We ran r2SCAN+D3(BJ) on BAl<sub>3</sub>Sb<sub>2</sub>As<sub>2</sub> in Amm2, no. 38 and found that its polycrystalline shear modulus in the Voigt-Reuss-Hill approximation is 44.74 GPa, its Young's modulus (Voigt–Reuss–Hill average) is 111.5 GPa, its ν<sub>VRH</sub> is 0.246, its empirical-model Hv is 6.755 GPa and its v<sub>L</sub> (polycrystal) is 5.518 km/s.

We ran r2SCAN on zinc-blende indium monophosphide and found that its polycrystalline shear modulus in the Voigt-Reuss-Hill approximation is 34.85 GPa, its Young's modulus (Voigt–Reuss–Hill average) is 89.15 GPa, its C11 is 97.19 GPa, its C12 is 52.34 GPa and its C44 is 46.82 GPa. As measured, InP (F-43m) has a shear modulus of 34.3 GPa (isotropic average of measured elastic constants), a Young's modulus of 89 GPa, a C11 of 102.2 GPa (zinc-blende, single crystal, 298 K, average of three measurements, ultrasound velocity), a C12 of 57.6 GPa (cubic ZnS structure) and a C44 of 46 GPa (cubic ZnS structure).

We ran MACE-MPA-0 (machine-learned potential) on Cs<sub>2</sub>NiO<sub>2</sub> (cesium nickel oxide) in I4/mmm, no. 139 and found that its polycrystalline shear modulus in the Voigt-Reuss-Hill approximation is 10.94 GPa, its Young's modulus (Voigt–Reuss–Hill average) is 28.46 GPa, its C11 is 31.00 GPa, its C12 is 15.31 GPa, its C13 is 19.65 GPa and its C33 is 53.23 GPa.

When B20 CoSi in P213 is calculated with PBE, the polycrystalline shear modulus in the Voigt-Reuss-Hill approximation is 115.2 GPa, the Young's modulus (Voigt–Reuss–Hill average) is 293.0 GPa, the C11 is 359.8 GPa, the C12 is 140.5 GPa and the C44 is 119.1 GPa. Experiment gives it a C11 of 345.3 GPa (single crystal, 300 K), a C12 of 131.3 GPa (single crystal, 300 K) and a C44 of 115.9 GPa (single crystal, 300 K).

We ran MACE-MPA-0+D3(BJ) (machine-learned potential) on Mg<sub>2</sub>Cd<sub>4</sub>SeS<sub>5</sub> in P3m1, no. 156 and found that its polycrystalline shear modulus in the Voigt-Reuss-Hill approximation is 13.22 GPa, its Young's modulus (Voigt–Reuss–Hill average) is 36.76 GPa, its C11 is 79.71 GPa, its C12 is 45.77 GPa, its C13 is 40.40 GPa and its C33 is 87.98 GPa.

We ran PBE+D3(BJ) on nickel(IV) oxide in Fd-3m, no. 227 and found that its polycrystalline shear modulus in the Voigt-Reuss-Hill approximation is 59.61 GPa, its Young's modulus (Voigt–Reuss–Hill average) is 150.2 GPa and its total energy with respect to the R-3m structure is -3.54 meV/atom.

When Fe2Pd3Ag3 in P4mm is calculated with EAM (force field), the polycrystalline shear modulus in the Voigt-Reuss-Hill approximation is 49.02 GPa, the Young's modulus (Voigt–Reuss–Hill average) is 132.0 GPa, the C11 is 184.5 GPa, the C12 is 126.0 GPa, the C13 is 123.4 GPa and the C33 is 177.4 GPa.

We ran PET-OMat-S (machine-learned potential) on Nd2Ru3Fe3Si4 in P2/m and found that its polycrystalline shear modulus in the Voigt-Reuss-Hill approximation is 74.65 GPa and its Young's modulus (Voigt–Reuss–Hill average) is 190.7 GPa.